BeGeAs2 (space group I-42d), (110) surface, 3.8 Å film; HSE06; calculated minimum vertical band gap: 1.968 eV
indium(II) iodide, (001) surface slab, ≈11-Å-thick layer; HSE12; calculated minimum vertical band gap: 2.816 eV
CdCN2 (space group R-3m); HSE06; calculated minimum vertical band gap: 3.675 eV
bismuth tetroxide (space group C2/c, No. 15); r2SCAN; calculated minimum vertical band gap: 1.750 eV; vs experimental value: band gap 2.0 eV (powder)
BeHgS2 (11-20) (space group R3m, No. 160), thickness t = 3.7 Å; PBEsol; calculated minimum vertical band gap: 2.461 eV
RaGaAs (space group P3m1), (11-20) surface, 6.5 Å film; r2SCAN; calculated minimum vertical band gap: 0.695 eV
ScAsSe (001) (space group Pnma, No. 62), thickness t = 18.1 Å; LDA; calculated minimum vertical band gap: 0.562 eV
TlPS3 (space group Immm); HISS; calculated minimum vertical band gap: 3.325 eV